At the DFT (PBE) level, ordered Ta$_{0.5}$Nb$_{0.5}$Se$_{4}$ (space group P422, #89) (+1.6% biaxial strain in the (001) plane) shows an atomic volume of 23.9 Å^3/atom.

According to PBE+D3(BJ), ordered In$_{0.5}$Ga$_{0.5}$Se (space group R3m, #160) (+1% biaxial strain in the (0001) plane) (remark: without LO-TO splitting) has an ω$_{max}$(Γ) of 258 cm^-1.

At the DFT (PBEsol) level, Rb4PCl (space group P-6m2) (at 1 GPa) shows a relative change in volume ΔV/V$_{0}$ of -6.793 %.

At the PBEsol0 level, ordered AlAs$_{0.5}$P$_{0.5}$ (space group P3m1, #156) (P3m1 order with 33% unlike pairs) (remark: doubtful: it includes the strain energy of another functional's geometry) shows an E$_{rel}$ (reference: P3m1 ordering, 17% unlike pairs) of 0.013 meV/atom.

According to DFT (PBEsol), Hf$_{2}$ZrMoN$_{4}$ (space group P3m1, #156) (+2% biaxial strain in the (0001) plane) has an a of 3.101 angstrom, a c lattice constant of 11.22 angstrom, a volumetric mass density of 10.66 g/cm3, a mean NN distance of 2.246 angstrom, a minimum distance from Mo to its nearest neighbors of 2.219 angstrom and a maximum first-shell bond length around molybdenum of 2.282 angstrom.

According to r2SCAN meta-GGA, Sn$_{2}$Si$_{4}$C$_{3}$Ge$_{3}$ (space group Cm, #8) (-1.2% biaxial strain in the (010) plane) has a calculated bandgap energy of 0.00 eV.

At the Tersoff (force field) level, ordered Si$_{0.5}$Ge$_{0.5}$ (space group P3m1, #156) (+2% uniaxial strain along [0001]) shows a lowest optical phonon frequency at Γ (imaginary shown as negative) of 105.8 cm^-1.

According to DFT (PBEsol), RePtSb (space group F-43m) (remark: doubtful: the cell is unstable against strain in DFT) has an elastic stiffness c11 of 118.5 GPa, an elastic stiffness c12 of 163.1 GPa and an elastic stiffness c44 of -53.18 GPa.

According to DFT (PBE), CaFe$_{9}$Si$_{2}$ (space group I4$_{1}$/amd, #141) has a calculated band gap on the k-point mesh, which may exceed the true gap (0 if below 0.1 eV) of 0.00 eV.

According to r2SCAN meta-GGA, MgPdF4 (space group Cmmm) has an average DOS within approximately ±0.2 eV of the Fermi level of 0.909 states/eV per atom.

According to DFT-LDA, ordered Hg$_{0.25}$Zn$_{0.75}$Ba$_{0.5}$Ca$_{0.5}$O$_{2}$ (space group P4/mmm, #123) has an atomic volume of 14.2 Å^3/atom.

At the DFT (PBEsol) level, TiGe$_{2}$TaO$_{6}$ (space group Fm$\bar{3}$m, #225) shows an average DOS within approximately ±0.2 eV of the Fermi level of 0.430 states/eV per atom.

At the WC level, ZrMo$_{3}$N$_{4}$ (space group P2/m, #10) shows an atomic volume of 10.4 Å^3/atom.

At the r2SCAN meta-GGA level, ordered Zn$_{0.5}$Cd$_{0.5}$Ga$_{0.5}$Al$_{1.5}$O$_{4}$ (space group R3m, #160) (+0.75% biaxial strain in the (0001) plane) (remark: without LO-TO splitting) shows an ω$_{max}$(Γ) of 810 cm^-1.

At the PET-OMAD-S (machine-learned potential) level, Ti$_{3}$V$_{2}$N$_{5}$ (space group R$\bar{3}$m, #166) (+2% uniaxial strain along [0001]) shows an atomic volume of 9.0 Å^3/atom.

At the DFT (PBEsol) level, ordered Sn$_{0.1}$Si$_{0.4}$Ge$_{0.5}$ (space group R3m, #160) (-1.6% uniaxial strain along [0001]) shows an atomic volume of 22.4 Å^3/atom.

At the MACE-MPA-0 (machine-learned potential) level, Ni$_{2}$AgSn (space group Fm$\bar{3}$m, #225) shows a ΔH$_{f}$ of -0.04 eV per atom.

According to PBE+D3(BJ), ordered SnS$_{0.5}$Se$_{1.5}$ (space group P$\bar{3}$m1, #164) has a conduction-band effective mass of 0.28 m_0.

According to DFT (PBE), Pb$_{2}$SnTiO$_{6}$ (space group Fm$\bar{3}$m, #225) has an atomic volume of 13.2 Å^3/atom.

According to r2SCAN meta-GGA, ordered Mo$_{0.5}$W$_{0.5}$O$_{3}$ (space group P4mm, #99) (+2.25% biaxial strain in the (001) plane, other dimensions held) has an average of the two in-plane principal stresses (tension taken as positive) of 10.75 GPa.

At the DFT (PBEsol) level, ordered Ta$_{0.5}$Nb$_{0.5}$Al$_{3}$ (space group P4/mmm, #123) shows a ΔH$_{f}$ of -0.21 eV per atom.

At the WC level, a free-standing 2D crystal of CdI$_{2}$ shows a CBM depth below vacuum of 3.73 eV.

At the DFT (PBE) level, PtIrSi$_{2}$ (space group Pmn2$_{1}$, #31) (+2% biaxial strain in the (001) plane, other dimensions held) shows an average DOS within approximately ±0.2 eV of the Fermi level of 0.151 states/eV per atom, an elastic strain energy of 16.32 meV/atom and an average of the two in-plane principal stresses (tension taken as positive) of 8.239 GPa.

At the PET-OMAD-S (machine-learned potential) level, Ti$_{2}$HgN$_{2}$ (space group P4mm, #99) shows a lowest optical phonon frequency at Γ (imaginary shown as negative) of -30.11 cm^-1.

At the DFT (PBE) level, InAl$_{2}$P$_{3}$ (space group Pmm2, #25) shows a calculated bandgap energy of 1.54 eV.

At the r2SCAN meta-GGA level, ordered Sn$_{0.2}$Ge$_{0.8}$Se$_{0.2}$Te$_{0.8}$ (space group Cm, #8) (-1% biaxial strain in the (010) plane) shows an orientationally averaged effective hole mass (harmonic average) of 0.182 m_0, an elastic strain energy of 1.413 meV/atom and an average of the two in-plane principal stresses (tension taken as positive) of -0.737 GPa.

According to DFT (PBE), BaIn$_{4}$Si$_{3}$ (space group P4/mmm, #123) (+0.8% uniaxial strain along [100]) has an average DOS within approximately ±0.2 eV of the Fermi level of 0.472 states/eV per atom, an elastic strain energy of 0.093 meV/atom and a uniaxial normal stress (compression negative) of 0.130 GPa.

At the PET-OMAD-S (machine-learned potential) level, CaGaAl$_{2}$As (space group P3m1, #156) shows a bulk elastic modulus of 54 GPa.

At the HSE06@PBE level, stishovite (SiO$_{2}$) shows a calculated direct band gap of 7.152 eV. Experimentally, it has an optical gap of 8.75 eV (single crystal, 290 K, optical absorption threshold).

According to DFT (PBE), Ca3MgF8 (space group Cmmm) (-3% biaxial strain in the (010) plane) has an elastic strain energy of 15.94 meV/atom and an average of the two in-plane principal stresses (tension taken as positive) of -6.288 GPa.

According to DFT (PBE), a free-standing 2D crystal of MoSeTe (+2.4% uniaxial strain in its plane, at right angles to a shortest lattice vector, other dimensions held) has an ionisation energy of 5.07 eV.

At the optB88-vdW level, SnMoS$_{3}$Se (space group P3m1, #156) (at 6 GPa) shows an atomic volume of 19.3 Å^3/atom.